Y3Sc2Al3O12 (space group Ia-3d); r2SCAN+rVV10; bulk modulus K: 175 GPa
B6 O13 Zn4 (space group I-43m); r2SCAN+rVV10; bulk modulus K: 205 GPa [measured: bulk modulus = 196 GPa (from ultrasonic elastic constants)]
TbCuOSe (space group P4/nmm); r²SCAN; bulk modulus K: 92 GPa
Ga1 Ge2 Na5 (space group Ibam); r²SCAN; bulk modulus K: 22 GPa
ordered Mg0.25Cd0.75S (space group P-43m); r2SCAN+rVV10; bulk modulus K: 62 GPa
Nd4 O13 Si3 Sr1 (space group P63); r²SCAN; bulk modulus K: 134 GPa
Mg2 Ru1 Si2 (space group C2/m); r2SCAN+rVV10; bulk modulus K: 102 GPa
Cu1 F1 O3 P1 (space group P21/c); r2SCAN+U; bulk modulus K: 28 GPa
Br2 Ni5 O12 Se4 (space group P-1); r2SCAN+U; bulk modulus K: 58 GPa
Na2Ca2Ta3O10 (space group I4/mmm); r²SCAN; bulk modulus K: 132 GPa
La4 Pb1 Se3 (space group I4/mmm); r²SCAN; bulk modulus K: 63 GPa
Ho5 S5 Si1 (space group C2/m); r²SCAN; bulk modulus K: 77 GPa
PbSb2O6-type SrSb2O6 (space group P-31m); r2SCAN+rVV10; bulk modulus K: 106 GPa
La4 O7 Rh1 (space group C2/m); r²SCAN; bulk modulus K: 127 GPa
zircon-type TmCrO4; r2SCAN+U; bulk modulus K: 151 GPa
BaB2Se6 (space group Cmce); r2SCAN+rVV10; bulk modulus K: 31 GPa
Mn1 Pd2 (space group Pnma); r²SCAN; bulk modulus K: 154 GPa
C54-TiSi2; r²SCAN; bulk modulus K: 149 GPa [measured: bulk modulus = 148.9 GPa (single crystal, Hill average of Nakamura's measured elastic constants)]
HfB2O5 (space group P21/c); r²SCAN; bulk modulus K: 240 GPa [measured: bulk modulus = 223 GPa (single crystal, synchrotron single-crystal X-ray diffraction in a diamond anvil cell)]
HfTi2O6 (space group C2/m); r²SCAN; bulk modulus K: 174 GPa
Ge1 In1 Te1 (space group R-3m); r2SCAN+rVV10; bulk modulus K: 29 GPa
Ca3N (space group P63/mcm); r2SCAN+rVV10; bulk modulus K: 28 GPa
In1 Mg4 Ni1 (space group Immm); r²SCAN; bulk modulus K: 49 GPa
P2 Rh3 (space group P-4m2); LDA; bulk modulus K: 250 GPa